Computed values

Crystal  Space group  System  expt.  Theory  Remark  Result
La$_{5}$GaAl$_{2}$  I4/mcm  neutral gallium vacancy, 32-atom cell, from the pure elements  -  HSE  doubtful: it includes the strain energy of another functional's geometry  formation energy 1.95 eV
GeSi$_{7}$C$_{7}$Sn  Cm  neutral carbon vacancy (site 5 of 7), 48-atom cell  -  r²SCAN  -  mean radial displacement of the defect's first coordination shell (positive outward) -0.210 angstrom; largest host-atom relaxation distance 1.257 angstrom
Ba$_{2}$IrO$_{4}$  I4/mmm  phosphorus incorporated on the iridium sublattice, 1 in 5  -  PET-MAD-S 1.6 (machine-learned potential)  -  energy of substitution -3.98 eV
Lu$_{2}$BiO$_{2}$  I4/mmm  -  -  GGA-PBEsol  -  elastic stiffness constant C$_{33}$ 123.3 GPa; elastic stiffness constant C$_{44}$ 24.79 GPa; Poisson's ratio (Voigt–Reuss–Hill average) 0.297; polycrystalline longitudinal elastic wave velocity v$_{l}$ 3.490 km s⁻¹; polycrystalline shear wave velocity 1.875 km s⁻¹; Θ$_{D}$ (elastic) 235.3 K
Ca$_{3}$Cu$_{2}$  P4/mbm  platinum incorporated on the copper sublattice, 1 in 12  -  GGA-PBEsol  -  energy of substitution -1.95 eV
Ir$_{2}$AuZn$_{3}$  P4/mmm  (110) facet, 6.5 Å film  -  HISS  -  average DOS within approximately ±0.2 eV of the Fermi level 0.303 states/eV per atom
copper metasilicate  Pmma  titanium incorporated on the silicon sublattice, 12.5% Ti  undoped CuSiO3 (dehydrated dioptase, R-3): band gap 3.52 eV (powder, 300 K, UV-VIS reflectance)  HSE06+D3  not the ground state  calculated maximum gap around the Fermi energy 3.763 eV; calculated occupied-unoccupied gap 3.763 eV; total magnetization of the cell 8 μB; maximum local spin moment 0.752 μB
Cs$_{2}$KTiF$_{6}$  Fm-3m  neutral cesium vacancy, 30-atom cell  -  r²SCAN  -  average DOS within approximately ±0.4 eV of the Fermi level 0.251 states/eV per atom; spin polarization near E$_{F}$ 99.85 %; total magnetization of the cell 2 μB; maximum local spin moment 0.661 μB